According to HISS, Ba3Mn2O5 [Immm, #71] (at the lattice parameters of Ba3Cu2O5) has a net magnetization of 0.7 Bohr magnetons per atom. Experiment gives unstrained MnCo2Si (Fm-3m) a saturation moment per atom of 1.27 μB. According to LDA, Heusler MnCo2Si ((001)-plane biaxial strain: +0.5%) has a net magnetization of 1.2 Bohr magnetons per atom. At the SCAN level, ZrVSe3Te [P3m1, #156] shows a net magnetization of 0.2 Bohr magnetons per atom. According to PBEsol+SOC, Mn2InAl [P4/mmm] has a net magnetization of 1.2 Bohr magnetons per atom. According to PBEsol, Ba2CoO3 [Immm, #71] has a net magnetization of 0.3 Bohr magnetons per atom. When unstrained Fe3Ge (cubic L1_2 (ε1), Pm-3m) is measured, the saturation moment per atom is 1.65 μB (0 K). According to r2SCAN+SOC, L12 Fe3Ge ([111] axis strained by -3%, remaining dimensions unchanged) has a net magnetization of 1.9 Bohr magnetons per atom. At the HSE06 level, NaMoTl2F6 [Fm-3m, #225] (+2% biaxial strain parallel to (111), zero out-of-plane strain) shows a net magnetization of 0.3 Bohr magnetons per atom. According to rev-vdW-DF2, Ba3Ti2S6 [I4/mmm, #139] ((001)-plane biaxial strain: +1%) has a net magnetization of 0.0 Bohr magnetons per atom. At the HSE06 level, Cs2Co4Se3S [Amm2, #38] shows a net magnetization of 1.0 Bohr magnetons per atom. According to PBEsol+SOC, Fe6ZnGe [P4/mmm, #123] ((001)-plane biaxial strain: +0.8%) has a net magnetization of 1.7 Bohr magnetons per atom. At the PBEsol level, K2NaCuF6 [Fm-3m, #225] shows a net magnetization of 0.2 Bohr magnetons per atom. At the rVV10 level, TiWS2Te2 [P-6m2, #187] (under uniaxial strain of -1% in the [11-20] direction) (remark: doubtful: the cells may be in different spin or electronic states, so their differences needn't come from the stated change) shows a net magnetization of 0.0 Bohr magnetons per atom. According to PBEsol, LiSrCuCl6 [P312, #149] has a net magnetization of 0.2 Bohr magnetons per atom. According to r2SCAN, ZrMnPt [P4/nmm, #129] (remark: not the ground state) has a net magnetization of 1.5 Bohr magnetons per atom. According to r2SCAN+D3(BJ), Ti2CuAl3 [R-3m, #166] (+2.25% biaxial strain parallel to (11-20), zero out-of-plane strain) has a net magnetization of 0.3 Bohr magnetons per atom. According to HSE06, TiCd2 [P6/mmm, #191] has a net magnetization of 0.5 Bohr magnetons per atom. At the LDA level, Ta2FeCoNi4 [Cmmm] shows a net magnetization of 0.2 Bohr magnetons per atom. In the lab, VFeCoSi (alloy, Fm-3m) shows a saturation moment per atom of 0.525 μB (film, 10 K, saturation magnetisation). According to LDA, VFeCoSi [F-43m] has a net magnetization of 0.5 Bohr magnetons per atom. According to LDA, RuAlCl6 [R-3m] (-1% uniaxial strain along [0001]) (remark: not the ground state) has a net magnetization of 0.0 Bohr magnetons per atom. At the PBEsol+SOC level, Fe3GaAl2 [P4/mmm] (-3.6% biaxial strain in the (001) plane) shows a net magnetization of 0.3 Bohr magnetons per atom. According to PBEsol, Gd3ZrO [P-4m2] (-4.5% uniaxial strain along [001]) has a net magnetization of 0.0 Bohr magnetons per atom. According to AM05, TiAu3In2 [P4/mmm, #123] has a net magnetization of 0.1 Bohr magnetons per atom. At the optB86b-vdW+U level, half-Heusler DyPtBi shows a net magnetization of 1.6 Bohr magnetons per atom. According to AM05, YMnFeAl2C [Pmmm, #47] has a net magnetization of 0.1 Bohr magnetons per atom. Experimentally, Fe2AlB2 (Cmmm) has a saturation moment per atom of 0.5 μB (orthorhombic AlFe2B2 type, powder, SQUID magnetometry). At the PBEsol level, Fe2AlB2 MAB phase shows a net magnetization of 0.5 Bohr magnetons per atom. At the HSE06 level, ErSc3In2N6 [P3m1, #156] shows a net magnetization of 0.2 Bohr magnetons per atom. According to r2SCAN+SOC, CaCrMnP2 [I-4m2, #119] has a net magnetization of 0.7 Bohr magnetons per atom. At the LDA+U level, EuSrSb2As2 [Pm, #6] shows a net magnetization of 1.2 Bohr magnetons per atom. At the r2SCAN level, ScSbCr2O6 [R3, #146] (remark: not the ground state) shows a net magnetization of 0.6 Bohr magnetons per atom. According to r2SCAN+rVV10, Mg2ZnCu2O5 [Imm2, #44] (at the lattice parameters of Mg2ZnCd2O5) has a net magnetization of 0.2 Bohr magnetons per atom. At the PBEsol level, Mg4Mn3RuAl4 [Immm, #71] shows a net magnetization of 0.6 Bohr magnetons per atom. Experiment gives unstrained Fe2CoSi (F-43m) a saturation moment per atom of 1.3 μB (polycrystal, 1.8 K, SQUID magnetometry). At the PBEsol+SOC level, inverse Heusler Fe2CoSi [F-43m] (+1.5% biaxial strain in the (001) plane) shows a net magnetization of 1.2 Bohr magnetons per atom.